First-principles data

YLu3W4N12 in C2
functional: AM05
remark: doubtful: it includes the strain energy of another functional's geometry
enthalpy of mixing ΔH$_{mix}$ from the C2/c end members YWN$_3$ and LuWN$_3$: 5.407 meV per atom

tetragonal Bi$_2$MgCa in P4/nmm, #129
functional: r2SCAN
unit-cell edge length a: 4.553 Å
length of lattice vector c: 11.57 Å
crystallographic density D$_x$: 6.677 g/cm3
avg. NN distance r$_{NN}$: 3.140 Å
average distance from Ca to its 12 nearest neighbors: 3.622 Å

cubic PdRuYLa in F$\bar{4}$3m, #216
functional: PBEsol
incompressibility: 102 GPa

Nb4Sn3 in I4/mmm
functional: r2SCAN
E$_{form}$: -0.15 eV per atom

orthorhombic Ag$_3$PdBa$_4$ in Pmm2, #25, platinum substitutional on palladium, on 1 of 4 sublattice sites
functional: r2SCAN+D3(BJ)-ATM
substitution energy: -0.61 eV

α-PbO2-type GeO2 in Pbcn
functional: LDA
cell volume per atom: 9.1 Å³ per atom
experiment: GeO2 (P42/mnm): volume 9.21 Å³/atom (diffraction)

tetragonal Cu$_2$WTi$_3$ in P4/mmm, #123
functional: HSE06
incompressibility: 147 GPa

monoclinic WSrO$_4$ in C2/c, #15, nickel substitutional on tungsten, on 1 of 4 sublattice sites
functional: r2SCAN+rVV10
substitution energy: 11.06 eV

wurtzite GaP, titanium substitutional on gallium, on 1 of 18 sublattice sites
functional: PBEsol
computed largest energy gap near the Fermi level: 0.757 eV
computed gap between the highest occupied and lowest unoccupied levels: 0.000 eV
experiment: GaP (wurtzite, P63mc): band gap 2.13 eV (nanostructure, 4 K)

tetragonal NiCoFeMn in I$\bar{4}$m2, #119, (100) face, 6.9 Å slab
functional: HSEsol
remark: doubtful: it includes the strain energy of another functional's geometry
specific surface energy: 1.48 J m-2

rhombohedral TlAgO$_2$ in R$\bar{3}$m, #166, (11$\bar{2}$0) face, 5.1 Å slab
functional: LDA
specific surface energy: 0.75 J m-2

BiSb2GaTe6 in Cm, sheet, 2 layers
functional: r2SCAN+D3(BJ)-ATM
remark: doubtful
EA: 4.41 eV